DFT results

1. CdB2CSi (Ima2), at 9 GPa: GGA-PBEsol lattice constant a 7.118 Å, lattice constant b 6.240 Å, lattice constant c 5.299 Å, density 4.914 g/cm³, mean distance to the nearest neighbour 1.786 Å, mean distance from the Si site to its 3 nearest neighbours 1.983 Å
2. potassium niobate (P4mm, #99), -2.25% [110] uniaxial strain, lateral dimensions fixed: GGA-PBEsol (remark: without LO-TO splitting) highest zone-center phonon frequency 604 cm⁻¹ [lab value: unstrained KNbO3 (orthorhombic perovskite, Amm2): highest zone-centre phonon = 600 cm⁻¹ (ceramic, 300 K, Raman)]
3. MgMn2Se4 (Fd-3m): LDA (VWN) net magnetic moment 0.64 μB per atom
4. Fe2PtNi (P2/m, #10), +0.75% (001) biaxial strain: GGA-PBE lattice constant a 4.500 Å, lattice constant b 2.683 Å, lattice constant c 4.510 Å, density 11.76 g/cm³, mean distance to the nearest neighbour 2.619 Å, shortest distance from Fe to its first shell of neighbours 2.619 Å
5. Co3Pt2Ni3 (P-4m2), -1.6% biaxial strain in the (001) plane: EAM (force field) energy relative to the unstrained cell 3.242 meV/atom, mean in-plane stress, positive in tension -2.933 GPa
6. WTiSe4 (P-6m2, #187): rev-vdW-DF2 formation energy -0.77 eV per atom
7. CdHgZn2Se4 (P3m1): r2SCAN meta-GGA (remark: doubtful: it includes the strain energy of another functional's geometry) formation energy -0.65 eV per atom
8. TiCo2Al (P4/mmm, #123): GGA-PBEsol lattice constant a 4.059 Å, lattice constant c 2.898 Å, density 6.700 g/cm³, mean distance to the nearest neighbour 2.494 Å, shortest distance from Ti to its first shell of neighbours 2.494 Å, longest distance from Ti to its first shell of neighbours 2.494 Å
9. Sb2WO6 (Aea2, #41), -2% (010) biaxial strain: GGA-PBEsol longest distance from Sb to its first shell of neighbours 2.358 Å, strain normal to the (010) plane 3.035 %
10. LaAg2In (Fm-3m), +3% biaxial strain in the (110) plane: GGA-PBEsol volume 23.0 Å³ per atom [lab value: unstrained LaAg2In (Fm-3m): volume = 22.90 Å³/atom (diffraction)]
11. Pd4Se3S5 (R3), +0.8% biaxial strain in the (0001) plane: MS2 density of states within about 0.4 eV of the Fermi level 0.586 states/eV per atom
12. NbMoCo6 (P-6m2, #187): GGA-PBEsol density of states within about 0.2 eV of the Fermi level 0.999 states/eV per atom
13. Hg2TeS (R-3m), on the lattice of Pb2TeS: vdW-DF-cx density of states at the Fermi level 0.694 states/eV per atom
14. Sn3Ge5Si4 (P3m1): HSE06 hybrid DFT theoretical band gap 0.00 eV
15. TiZrS4 (P-3m1), -2.4% biaxial strain in the (0001) plane: PBE+D3(BJ) volume 19.0 Å³ per atom
16. Rb2Au2I5Cl (Cm, #8), -3% (100) biaxial strain: r2SCAN meta-GGA (remark: doubtful) hole mass (harmonic mean over directions) 0.255 m_e
17. CdZnS2 (P-4m2, #115), +2% [110] uniaxial strain, lateral dimensions fixed: HSE06 hybrid DFT theoretical smallest direct gap 2.280 eV
18. BaSrHfTiO6 (Pmmm, #47): PBE+U mean electron effective mass 0.68 electron masses
19. Ba2HfZrO6 (P4/mmm, #123): GGA-PBEsol volume 14.5 Å³ per atom
20. InGa4As5 (R3m, #160): PET-OMat-S (machine-learned potential) bulk modulus 56 GPa
21. In5GaAlN7 (R3m, #160), +2.4% (0001) biaxial strain: GGA-PBE volume 15.2 Å³ per atom
22. GaAlSb2 (P3m1, #156), -1% (11-20) biaxial strain: GGA-PBEsol lowest optical phonon at the zone centre (negative if imaginary) 36.62 cm⁻¹
23. beta-BaV2P4O14: PBE+U formation energy -2.87 eV per atom
24. InGaAlSb3 (P3m1, #156), +2% [1-100] uniaxial strain, lateral dimensions fixed: GGA-PBEsol mean distance to the nearest neighbour 2.693 Å, shortest distance from Ga to its first shell of neighbours 2.669 Å, longest distance from Ga to its first shell of neighbours 2.722 Å